Compound & Space group & Case & Method & Plasma frequency of the conduction electrons [eV] & experimental value \\
\hline
Pt$_{3}$BaK$_{2}$P$_{3}$ & P$\bar{6}$m2 & - & r²SCAN, from the optical spectrum & 5.53 & - \\
LiBaBi2Br & P4/nmm & - & r²SCAN+rVV10, from the optical spectrum & 5.94 & - \\
Pd$_{2}$LiSb & Fm$\bar{3}$m & - & r²SCAN, from the optical spectrum & 6.94 & - \\
C40 VSi$_{2}$ & P6$_{2}$22 & - & r²SCAN, from the optical spectrum & 2.82 & plasma energy 2.75 eV (Drude fit to optical constants) \\
KIr2Sb2 & I4/mmm & - & r²SCAN+rVV10, from the optical spectrum & 3.28 & - \\
RhMg$_{2}$Sr$_{2}$ & P2$_{1}$/m & - & r²SCAN, from the optical spectrum & 2.98 & - \\
BaGe2 & P6/mmm & - & r²SCAN, from the optical spectrum & 4.22 & - \\
Hg$_{2}$SrIF & P4/nmm & - & r²SCAN, from the optical spectrum & 1.79 & - \\
Pt$_{2}$Lu & Imma & - & r²SCAN, from the optical spectrum & 4.45 & - \\
AuTcSc$_{2}$ & Fm$\bar{3}$m & wavelength: 633, thickness: 10 & r²SCAN, from the optical spectrum & 4.12 & - \\
LuIrGe & Pnma & - & r²SCAN, from the optical spectrum & 2.48 & - \\
BaTl6Bi & Fm-3m & - & r²SCAN+rVV10, from the optical spectrum & 4.63 & - \\
SnPd$_{6}$Po$_{2}$ & I4mm & - & r²SCAN, from the optical spectrum & 3.40 & - \\
PtBa & P6$_{3}$/mmc & wavelength: 1064, thickness: 10 & PBEsol, from the optical spectrum & 2.36 & - \\
ordered NbSe$_{0.5}$S$_{1.5}$ & P$\bar{3}$m1 & - & r²SCAN, from the optical spectrum & 3.35 & - \\
Ag$_{3}$K$_{2}$BH$_{4}$ & P$\bar{3}$ & - & r²SCAN+rVV10, from the optical spectrum & 4.42 & - \\
AuBaLi & P$\bar{6}$m2 & wavelength: 530, thickness: 10 & PBE, from the optical spectrum & 2.99 & - \\
Al$_{3}$CuPd$_{2}$Lu$_{3}$ & P$\bar{6}$2m & - & r²SCAN, from the optical spectrum & 4.40 & - \\
Pd$_{3}$Ge & Pbam & wavelength: 800, thickness: 10 & r²SCAN, from the optical spectrum & 3.05 & - \\
Th$_{2}$BaSb$_{4}$Te$_{2}$ & I4/mmm & - & r²SCAN+rVV10, from the optical spectrum & 4.64 & - \\
ThAsN & I4/mmm & wavelength: 1064, thickness: 10 & r²SCAN, from the optical spectrum & 5.59 & - \\
TaAuHg$_{2}$F$_{6}$ & P$\bar{3}$1m & - & r²SCAN, from the optical spectrum & 5.38 & - \\
PdTe & Fm$\bar{3}$m & wavelength: 633, thickness: 10 & PBEsol, from the optical spectrum & 8.65 & - \\
YTe & Pm$\bar{3}$m & wavelength: 532, thickness: 10 & PBEsol, from the optical spectrum & 4.31 & - \\